vanadium iridium boride (VIr2B2) (#9)
functional: DFT-r2SCAN
remark: the magnetic order is undecided
max. atomic moment: 0.39 μB
μ_0M: 0.00 T
absolute DOS spin polarization at E_F: 0.0 %
energy of the lowest non-ferromagnetic order relative to the ferromagnetic state: -2 meV per magnetic atom

MgCo2P2 (I4/mmm)
functional: DFT-r2SCAN
remark: the magnetic order is undecided
max. atomic moment: 0.59 μB
μ_0M: 0.00 T
absolute DOS spin polarization at E_F: 0.0 %
energy of the lowest non-ferromagnetic order relative to the ferromagnetic state: -2 meV per magnetic atom

MgMnSeS (#33)
functional: DFT-r2SCAN
max. atomic moment: 4.18 μB
μ_0M: 0.00 T
energy of the lowest non-ferromagnetic order relative to the ferromagnetic state: -82 meV per magnetic atom

Pa3Pt2Cd4 intermetallic (#189)
functional: DFT-r2SCAN
remark: the magnetic order is undecided
max. atomic moment: 0.88 μB
μ_0M: 0.00 T
absolute DOS spin polarization at E_F: 0.0 %
energy of the lowest non-ferromagnetic order relative to the ferromagnetic state: -2.1 meV per magnetic atom

Tc3Sb7 (Im-3m)
functional: DFT-r2SCAN
remark: the magnetic order is undecided
max. atomic moment: 0.18 μB
μ_0M: 0.03 T
absolute DOS spin polarization at E_F: 44 %
energy of the lowest non-ferromagnetic order relative to the ferromagnetic state: 3 meV per magnetic atom

LiZr3Fe8 (P-4m2)
functional: DFT-r2SCAN
max. atomic moment: 2.51 μB
μ_0M: 0.98 T
absolute DOS spin polarization at E_F: 49 %
energy of the lowest non-ferromagnetic order relative to the ferromagnetic state: 99 meV per magnetic atom

barium platinum oxide (BaPt2O4) (#2)
functional: DFT-r2SCAN
max. atomic moment: 0.22 μB
μ_0M: 0.00 T
absolute DOS spin polarization at E_F: 0.0 %
energy of the lowest non-ferromagnetic order relative to the ferromagnetic state: -5.8 meV per magnetic atom

Zn3F7 (I-4m2)
functional: r2SCAN+rVV10
max. atomic moment: 0.14 μB
μ_0M: 0.07 T
absolute DOS spin polarization at E_F: 39 %
energy of the lowest non-ferromagnetic order relative to the ferromagnetic state: 10 meV per magnetic atom

CoSeBr2 (#71)
functional: r2SCAN+rVV10
max. atomic moment: 0.64 μB
μ_0M: 0.00 T
absolute DOS spin polarization at E_F: 0.0 %
energy of the lowest non-ferromagnetic order relative to the ferromagnetic state: -4.7 meV per magnetic atom

NaInTi2O2 (P-6m2)
functional: DFT-r2SCAN
remark: the magnetic order is undecided
max. atomic moment: 0.44 μB
absolute DOS spin polarization at E_F: 62 %

PaNiSn intermetallic (#216)
functional: DFT-r2SCAN
max. atomic moment: 0.58 μB
μ_0M: 0.15 T
absolute DOS spin polarization at E_F: 29 %
energy of the lowest non-ferromagnetic order relative to the ferromagnetic state: 18 meV per magnetic atom

copper nickel oxide (CuNi4O5) (#12)
functional: DFT-r2SCAN
max. atomic moment: 1.57 μB
μ_0M: 0.00 T
energy of the lowest non-ferromagnetic order relative to the ferromagnetic state: -94 meV per magnetic atom

copper(II) fluoride (#14)
functional: DFT-r2SCAN
max. atomic moment: 0.74 μB
μ_0M: 0.00 T
energy of the lowest non-ferromagnetic order relative to the ferromagnetic state: -34 meV per magnetic atom
experiment: CuF2 (monoclinic distorted rutile, P21/c): ordered moment 0.75 μB (for Cu, neutron powder diffraction)

Cr2S2IBr (#25)
functional: r2SCAN+rVV10
remark: the magnetic order is undecided
max. atomic moment: 2.81 μB
μ_0M: 0.49 T
energy of the lowest non-ferromagnetic order relative to the ferromagnetic state: 0.0 meV per magnetic atom

silver vanadium oxide (AgV2O6) (#2)
functional: r2SCAN+rVV10
max. atomic moment: 0.37 μB
μ_0M: 0.00 T
energy of the lowest non-ferromagnetic order relative to the ferromagnetic state: -48.7 meV per magnetic atom

W4CrSiB2 (#140)
functional: DFT-r2SCAN
max. atomic moment: 1.53 μB
μ_0M: 0.00 T
absolute DOS spin polarization at E_F: 0.0 %
energy of the lowest non-ferromagnetic order relative to the ferromagnetic state: -51 meV per magnetic atom

titanium tin carbide (Ti3SnC) (#221)
functional: DFT-r2SCAN
max. atomic moment: 0.43 μB
μ_0M: 0.00 T
absolute DOS spin polarization at E_F: 0.0 %
energy of the lowest non-ferromagnetic order relative to the ferromagnetic state: -13 meV per magnetic atom

SrLa2Sn (P4/mmm)
functional: DFT-r2SCAN
max. atomic moment: 0.40 μB
μ_0M: 0.12 T
absolute DOS spin polarization at E_F: 27 %
energy of the lowest non-ferromagnetic order relative to the ferromagnetic state: 5 meV per magnetic atom

hafnium copper germanide (Hf4CuGe) (#97)
functional: DFT-r2SCAN
max. atomic moment: 0.06 μB
μ_0M: 0.06 T
absolute DOS spin polarization at E_F: 5 %
energy of the lowest non-ferromagnetic order relative to the ferromagnetic state: 1 meV per magnetic atom

manganese(II) chloride (#136)
functional: r2SCAN+rVV10
max. atomic moment: 4.40 μB
μ_0M: 0.00 T
energy of the lowest non-ferromagnetic order relative to the ferromagnetic state: -59 meV per magnetic atom

potassium nickel fluoride (K2NiF5) (#123)
functional: r2SCAN+U
max. atomic moment: 0.91 μB
μ_0M: 0.00 T
energy of the lowest non-ferromagnetic order relative to the ferromagnetic state: -81 meV per magnetic atom

BaCrF8 (P-1)
functional: r2SCAN+rVV10
max. atomic moment: 0.57 μB
μ_0M: 0.11 T
energy of the lowest non-ferromagnetic order relative to the ferromagnetic state: 22 meV per magnetic atom

yttrium cobalt carbide (YCoC) (#131)
functional: r2SCAN+rVV10
max. atomic moment: 1.28 μB
absolute DOS spin polarization at E_F: 0.0 %

manganese gold hydride (Mn2AuH) (#119)
functional: DFT-r2SCAN
max. atomic moment: 3.22 μB
μ_0M: 0.00 T
absolute DOS spin polarization at E_F: 0.0 %
energy of the lowest non-ferromagnetic order relative to the ferromagnetic state: -30 meV per magnetic atom